Simulation summary

[r²SCAN] CuGaW2O6 (space group R3): mean atomic volume = 10.4 Å³/atom
[SOGGA] In2Al2PAs3 (space group P3m1): mean atomic volume = 24.5 Å³/atom
[r²SCAN] TaFe4Pd (space group F-43m): mean atomic volume = 13.1 Å³/atom
[GFN1-xTB (tight binding)] cubic titanium(IV) carbide: mean atomic volume = 9.8 Å³/atom [experimental value: volume = 10.13 Å³/atom (diffraction)]
[r²SCAN] BaAl2Se4 (space group Ama2): mean atomic volume = 30.4 Å³/atom
[HSE06] La3Y3In3Mg2Al (space group Imm2): mean atomic volume = 28.2 Å³/atom
[GGA-PBEsol] CdHgZn2S4 (space group R3m), -1.5% uniaxial strain along [11-20]: mean atomic volume = 21.9 Å³/atom
[r²SCAN] TiNb5N3 (space group Cm): mean atomic volume = 13.2 Å³/atom
[SCAN+rVV10] Nb3W2Mo (space group Amm2): mean atomic volume = 16.4 Å³/atom
[r²SCAN] lithium caesium sulphate (CsLiSO4) (space group F-43m): mean atomic volume = 16.9 Å³/atom [experimental value: CsLiSO4 (Pnma): volume = 16.19 Å³/atom (diffraction)]
[GFN1-xTB (tight binding)] SnGeSi4 (space group Imm2): mean atomic volume = 23.9 Å³/atom
[PET-OMAD-S (machine-learned potential)] Nb5Ta (space group C2/m): mean atomic volume = 17.6 Å³/atom
[SevenNet-l3i5 (machine-learned potential)] TiAg2 (space group P4/nmm): mean atomic volume = 18.0 Å³/atom
[PET-OMat-S (machine-learned potential)] Be2Zn2STe3 (space group Pm): mean atomic volume = 23.7 Å³/atom
[rVV10] ZnCdAl2Br8 (space group P1): mean atomic volume = 30.5 Å³/atom
[LDA] Ta2O5 (space group Cmmm), at 3 GPa: mean atomic volume = 13.4 Å³/atom [experimental value: Ta2O5 (Pmmm) at ambient pressure: volume = 12.73 Å³/atom (diffraction)]
[GGA-PBEsol] WPdPt (space group Cmcm): mean atomic volume = 14.8 Å³/atom
[LDA] indium monoantimonide (InSb): mean atomic volume = 33.5 Å³/atom [experimental value: volume = 33.85 Å³/atom (diffraction)]
[AM05] TiNbMoAl (space group P4mm): mean atomic volume = 16.1 Å³/atom
[LDA] HfRuI6 (space group P-31m), ε_biax = +0.75% in the (0001) plane: mean atomic volume = 33.5 Å³/atom
[SCAN] YNiHgSi2 (space group I-4m2): mean atomic volume = 17.0 Å³/atom
[HISS] Ga4BP5 (space group I-4): mean atomic volume = 18.0 Å³/atom
[LDA] PbAg2Se2 (space group P-3m1): mean atomic volume = 23.3 Å³/atom
[LDA] Pb7SnTe8 (space group Fm-3m): mean atomic volume = 31.9 Å³/atom